Computed values

1T-Li2MnO2 by DFT-HSE06 -> magnetic moment 0.00 μB per atom
MnCl2F [C2/c] by a test of r²SCAN+U+rVV10's magnetic order (no splitting calculated) -> mean altermagnetic splitting in HSE06 0.000 eV
Cd2CsSe3 [P41212, tetragonal] by r²SCAN+rVV10 -> formation energy -0.85 eV per atom
β-Zn2V2O7 [C2/m] by r²SCAN+U -> volume 12.1 Å³ per atom; vs experimental value: volume 12.71 Å³/atom (diffraction)
MnO [Cmcm, orthorhombic] by r²SCAN+U -> computed band gap 1.22 eV; vs experimental value: MnO (Fm-3m): band gap 3.7 eV
antifluorite Mg2Sn [Fm-3m, cubic] by r²SCAN+rVV10 -> magnetic moment 0.00 μB per atom
PPtS [P21/c, monoclinic] by HSEsol -> formation energy -0.67 eV per atom
S3ThV [Pnma, orthorhombic] by DFT-r2SCAN -> largest altermagnetic splitting 0.14 eV, mean altermagnetic splitting 0.021 eV, lead of the best altermagnetic order over the best other 0.1 meV per magnetic atom
Al4Co8Fe3Ti [R-3m, rhombohedral] by DFT-r2SCAN -> formation energy -0.43 eV per atom
gamma-InSe by GW (G0W0@r²SCAN) -> computed band gap 1.57 eV; vs experimental value: band gap 1.32 eV (rhombohedral, indirect)
AgHgSeTeTl [Pnma, orthorhombic] by DFT-r2SCAN -> density 8.10 g/cm³, energy above competing phases 33 meV/atom, cohesive energy 2.28 eV/atom
CaO6Sr2Te [I4/m, tetragonal] by DFT-r2SCAN -> volume 13.9 Å³ per atom; vs experimental value: CaO6Sr2Te (P21/c): volume 13.91 Å³/atom (diffraction)